First-principles data

At the r²SCAN level, Mg$_3$NiPt$_2$Sn$_3$ [Imm2] shows an atomic volume of 20.1 Å³ per atom.
At the r²SCAN level, KNaB$_{10}$C$_2$ [I4mm] shows an atomic volume of 9.8 Å³ per atom.
According to r2SCAN+rVV10, IrTe$_2$ [C2/m] has an atomic volume of 23.9 Å³ per atom. In experiments on IrTe2 (C2), the volume is 23.77 Å³/atom (100 K, diffraction).
At the r²SCAN level, LiTaOF$_4$ [C2] shows an atomic volume of 13.3 Å³ per atom.
At the r²SCAN level, Li$_7$Sn$_2$ [Cmmm] shows an atomic volume of 17.7 Å³ per atom. When it is measured, the volume is 17.84 Å³/atom (diffraction).
According to HSE06+D3, NaCaBi [Pnma] has an atomic volume of 28.3 Å³ per atom.
At the r²SCAN level, MgNbN$_2$ [R$\bar{3}$m] shows an atomic volume of 10.4 Å³ per atom.
According to r²SCAN, Mg$_2$Pt$_2$Sn [P3m1] has an atomic volume of 18.7 Å³ per atom.